First-principles data

1. GaB4P5 (Cm): GFN1-xTB (tight binding) volume 13.8 Å^3/atom
2. LuAu2In (Fm-3m), -3% biaxial strain in the (001) plane: r²SCAN volumetric mass density 14.16 g cm⁻³, mean nearest-neighbour distance 2.968 angstrom, shortest center-to-vertex distance in the Au coordination polyhedron 2.968 angstrom, longest center-to-vertex distance in the Au coordination polyhedron 2.968 angstrom, lattice strain Δd/d0 of the (001) planes 5.087 %
3. dyscrasite (Ag3Sb) (Pmm2): LDA density of electronic states g(E) within roughly 0.2 eV on either side of the Fermi level 0.291 states/eV per atom, average Fermi velocity 9.266 10⁵ m/s
4. ordered Ga0.5Al0.5N (P3m1): PBE (remark: without LO-TO splitting) highest-frequency Γ mode without LO–TO splitting 685 cm^-1
5. AlSb (Cmcm): PBEsol volumetric mass density 5.395 g cm⁻³, mean nearest-neighbour distance 2.794 angstrom, length of lattice vector a 5.593 angstrom, unit-cell edge length b 6.279 angstrom, length of lattice vector c 5.214 angstrom, minimum distance from Al to any other atom 2.794 angstrom [measured: AlSb (zincblende, F-43m): density = 4.23 g/cm³]
6. NiAs-type NbS (P63/mmc), +1% biaxial strain in the (0001) plane: r²SCAN volume 15.8 Å^3/atom [measured: unstrained NbS (P63/mmc): volume = 15.42 Å³/atom (diffraction)]
7. BaSi2 (P6/mmm): PBEsol density of electronic states g(E) within roughly 0.2 eV on either side of the Fermi level 0.579 states/eV per atom, average Fermi velocity 5.516 10⁵ m/s
8. ordered InSe0.5S0.5, two-dimensional structure: PBEsol (remark: without LO-TO splitting) highest-frequency Γ mode without LO–TO splitting 288 cm^-1